| crystal | symmetry | functional | modulus of elasticity in shear [GPa] | elastic modulus [GPa] | expt. |
|---|---|---|---|---|---|
| Cl48Cs8K8Pb15Pd | No. 1 | r2SCAN+rVV10 | 8 | 22 | - |
| Nb5Ir7 | Pmm2 | DFT-r2SCAN | 104 | 277 | - |
| LiN3Si2 | No. 36 | r2SCAN+rVV10 | 132 | 314 | - |
| Y3AlSe6 | Cmc21 | DFT-r2SCAN | 27 | 71 | - |
| AsTa3Te3 | No. 176 | DFT-PBEsol | 56 | 138 | - |
| ruthenium monoboride | No. 187 | r2SCAN+rVV10 | 197 | 493 | - |
| ordered Ga0.875Al0.125Bi | No. 216 | DFT-PBEsol | 21 | 55 | - |
| CuGa2Ta | No. 123 | DFT-r2SCAN | 85 | 217 | - |
| tetragonal rutile tin dioxide | - | DFT-r2SCAN | 99 | 255 | shear modulus 98 GPa (polycrystal, ultrasonic), Young's modulus 263 GPa (298 K) |
| Bi2O2S3Sr2 | No. 12 | DFT-r2SCAN | 25 | 63 | - |
| CrGaV6 | No. 200 | DFT-r2SCAN | 90 | 230 | - |
| Ca6Pt5 | No. 71 | DFT-r2SCAN | 29 | 75 | - |
| Al18Co8FeMn9 | No. 12 | DFT-r2SCAN | 93 | 222 | - |
| Cd2O5Te | No. 15 | DFT-r2SCAN | 37 | 100 | - |
| CN2Ti6 | No. 136 | DFT-r2SCAN | 131 | 324 | - |
| Sb3Sc4 | No. 220 | r2SCAN+rVV10 | 42 | 107 | - |
| InY3 | No. 194 | DFT-PBEsol | 29 | 73 | - |
| CdK4P2 | No. 166 | DFT-r2SCAN | 9 | 22 | - |
| Sc7Ni2Te2 | Imm2 | DFT-r2SCAN | 39 | 101 | - |
| Mg2MoO4 | P4122 | r2SCAN+U | 66 | 172 | - |
| Cu3MoP12Si8 | No. 1 | DFT-r2SCAN | 53 | 137 | - |
| ZrMn6Ge6 | P6/mmm | DFT-r2SCAN | 103 | 249 | - |
| Gd2S3-type scandia | - | DFT-r2SCAN | 82 | 213 | Sc2O3 (Ia-3): Young's modulus 227.6 GPa (sonic resonance); Sc2O3 (cubic, Ia-3): shear modulus 90 GPa (293 K) |
| Fe3GeTi2 | No. 194 | DFT-r2SCAN | 97 | 239 | - |
| C15 Ir2Th | - | DFT-r2SCAN | 81 | 215 | - |
| Ge3NiSr2 | No. 191 | DFT-r2SCAN | 42 | 103 | - |
| Au5Pd2Zn | No. 55 | DFT-r2SCAN | 34 | 94 | - |
| AgMoO2(PO4) | P21/c | DFT-r2SCAN | 32 | 83 | - |
| Ca8La8Mn7Fe8SiO48 | P1 | r2SCAN+U | 97 | 247 | - |
| barium selenite | No. 11 | DFT-r2SCAN | 27 | 68 | - |
| K2Fe4O7 | P-31m | r2SCAN+U | 59 | 153 | - |
| Na2VO3 | Pnma | DFT-r2SCAN | 38 | 97 | - |